With PET-MAD-S 1.6 (machine-learned potential), we obtain for AgCdInSb$_{2}$ (space group Cmc2$_{1}$) ((001) in-plane biaxial strain of +1%) (remark: doubtful: it relaxed to a cell whose proportions differ from the given one's by over 8%) a volume of 27.1 Å^3/atom.
Calculations on TiWN (space group P31m) (-1.2% biaxial strain in the (0001) plane) with PBE yield a volume of 12.1 Å^3/atom.
With PBEsol, we obtain for SrCaRu$_{2}$O$_{6}$ (space group Amm2) (-1% [010] uniaxial strain) a volume of 11.3 Å^3/atom.
With r2SCAN+D3(BJ), we obtain for Nb$_{2}$WMoSe$_{8}$ (space group Pmm2) a volume of 21.2 Å^3/atom.
With PBE, we obtain for Au3AsSe4 (space group I-42m) a volume of 26.5 Å^3/atom.
Calculations on Gd$_{2}$Mo$_{4}$Si$_{3}$C$_{3}$ (space group Cmcm) with PBE+U yield a volume of 14.4 Å^3/atom.
Calculations on Li$_{3}$Ga (space group Fm$\bar{3}$m) (+0.5% [111] uniaxial strain) with PBE yield a volume of 16.3 Å^3/atom.
Measurements on MnS (F-43m) at ambient pressure find a volume of 21.95 Å³/atom (diffraction). Calculations on MnS (space group P63/mmc) (at 6 GPa) with PET-OMat-S (machine-learned potential) yield a volume of 14.0 Å^3/atom.
Calculations on Zn7S4Se3 (space group R3m) with MACE-MPA-0 (machine-learned potential) yield a volume of 21.7 Å^3/atom.
Measurements on unstrained MgPd (Pm-3m) find a volume of 15.78 Å³/atom (diffraction). With r2SCAN, we obtain for CsCl-type MgPd (space group Pm-3m) (+1% uniaxial strain along [001]) a volume of 15.6 Å^3/atom.
Calculations on Co$_{4}$InGe (space group P$\bar{6}$m2) with PET-OMat-S (machine-learned potential) yield a volume of 12.9 Å^3/atom.
Experiment gives Hf2Cu (I4/mmm) a volume of 18.64 Å³/atom (diffraction). With PBE, we obtain for C11b Hf$_{2}$Cu a volume of 18.9 Å^3/atom.
Calculations on ZrTaNb$_{2}$N$_{4}$ (space group P3m1) ((0001) in-plane biaxial strain of +1.2%) with LDA yield a volume of 10.8 Å^3/atom.
Calculations on SiGeO4 (space group P-421m) with AM05 yield a volume of 8.7 Å^3/atom.
Calculations on CrGeTe$_{2}$ (space group Pnnm) ((001) in-plane biaxial strain of -0.8%) with PET-OMat-S (machine-learned potential) yield a volume of 25.7 Å^3/atom.
Calculations on Lu3Co2Si3 (space group Cmcm) with PBE yield a volume of 17.1 Å^3/atom.
Measurements on NiO (Fm-3m) find a volume of 9.12 Å³/atom (diffraction). With SevenNet-l3i5 (machine-learned potential), we obtain for NiO (space group P63/mmc) a volume of 11.9 Å^3/atom.
Calculations on MgZnSe$_{2}$ (space group R$\bar{3}$m) (+2% [0001] uniaxial strain) with PET-OMat-S (machine-learned potential) yield a volume of 20.4 Å^3/atom.
Calculations on RbK2Fe2F7 (space group I4/mmm) with PBE+U yield a volume of 16.2 Å^3/atom.
Calculations on Si$_{2}$CGe (space group P$\bar{4}$m2) ((001) in-plane biaxial strain of +1%) with r2SCAN yield a volume of 15.3 Å^3/atom.
Calculations on Sc$_{2}$InAl$_{3}$Mg$_{3}$O$_{12}$ (space group Cm) ((001) in-plane biaxial strain of +0.5%) with PET-OMat-S (machine-learned potential) yield a volume of 11.3 Å^3/atom.
Calculations on WTeO6 (space group P4/mmm) with r2SCAN yield a volume of 13.5 Å^3/atom.
With SevenNet-l3i5 (machine-learned potential), we obtain for Ruddlesden-Popper Sr$_{2}$ZrO$_{4}$ (space group I4/mmm) (+0.5% [110] uniaxial strain) a volume of 16.0 Å^3/atom.
Calculations on TaNbS$_{3}$Se (space group P3m1) with r2SCAN+D3(BJ) yield a volume of 20.2 Å^3/atom.